- Ra3OsO7 [P4/mbm]: r2SCAN meta-GGA V/N 17.0 Å³ per atom
- hexagonal lithium peroxide: r2SCAN meta-GGA V/N 8.0 Å³ per atom [experimental value: volume = 8.47 Å³/atom (diffraction)]
- Li3NiFe4O8 [C2/m]: r2SCAN+U V/N 9.2 Å³ per atom
- tetragonal barium silver telluride (BaAg4Te3) [P4/mmm]: r2SCAN+rVV10 V/N 27.1 Å³ per atom
- FeSi-type ruthenium monosilicide: r2SCANh V/N 12.9 Å³ per atom
- trigonal zinc tantalum nitride (Zn2TaN3) [P31m]: HSE06 hybrid DFT V/N 12.9 Å³ per atom
- tetragonal intermetallic BaAgGa6 [P4/mmm]: r2SCAN meta-GGA V/N 21.1 Å³ per atom
- hexagonal In2TeSe [P-6m2]: r2SCAN meta-GGA V/N 34.0 Å³ per atom